DFT results

* rutile-type CrO$_2$: HSE06 hybrid DFT (remark: not the ground state; doubtful) calculated smallest direct gap 1.358 eV
* Hf$_2$NbS$_{12}$V$_5$ in P1: HSE06 hybrid DFT calculated smallest direct gap 1.394 eV
* α-AgGaO$_2$ in R$\bar{3}$m, under +4.5% shear between [11$\bar{2}$0] and [0001]: HSE06 hybrid DFT calculated smallest direct gap 3.443 eV, energy relative to the unstrained cell 1.112 meV/atom, shear stress 0.663 GPa; vs experiment: unstrained AgGaO2 (Pna21): band gap = 2.19 eV (powder)
* LaAlPAs in Cc, on the lattice of InAlPAs: rev-vdW-DF2 calculated smallest direct gap 0.532 eV
* HgS$_6$SeZn$_6$ in R3m: GGA-PBEsol calculated smallest direct gap 0.859 eV
* wurtzite CSi, under biaxial strain of -1.5% in the (11$\bar{2}$0) plane: r²SCAN+rVV10 calculated smallest direct gap 4.343 eV; vs experiment: unstrained CSi (3C, F-43m): smallest direct gap = 6.0 eV (298 K)
* O$_5$PTa in P4/nmm: HSE06 hybrid DFT calculated smallest direct gap 6.022 eV
* ordered Sc$_{0.5}$In$_{0.25}$Al$_{0.25}$N in P3m1: rSCAN calculated smallest direct gap 2.096 eV
* MgInAlTe4 in I-4: r2SCAN meta-GGA calculated smallest direct gap 2.064 eV
* In2Al3As3P2 in R3m: HSE06 hybrid DFT calculated smallest direct gap 2.155 eV, hole mass (harmonic mean over directions) 0.246 m_e
* CdF$_6$Pb in R$\bar{3}$: DD-RSH-CAM calculated smallest direct gap 7.539 eV
* ordered Ga$_{0.625}$In$_{0.375}$N in P3m1: DD-RSH-CAM calculated smallest direct gap 1.627 eV
* H-BLaO$_3$: r²SCANh calculated smallest direct gap 6.330 eV
* cubic Hf$_3$N$_4$, uniaxial strain ∥ [110]: +3%, transverse dimensions constant: LC-ωPBE calculated smallest direct gap 6.775 eV; vs experiment: unstrained Hf3N4 (cubic Th3P4 type, I-43d): band gap = 1.8 eV (nearly direct; spectroscopy combined with theory, soft X-ray spectroscopy)
* CdS$_4$Se$_2$Zn$_5$ in P3m1: GGA-PBEsol calculated smallest direct gap 1.338 eV
* ordered Ga$_{0.2}$Al$_{0.8}$N in I4/m: GW (G0W0@r²SCAN) calculated smallest direct gap 5.638 eV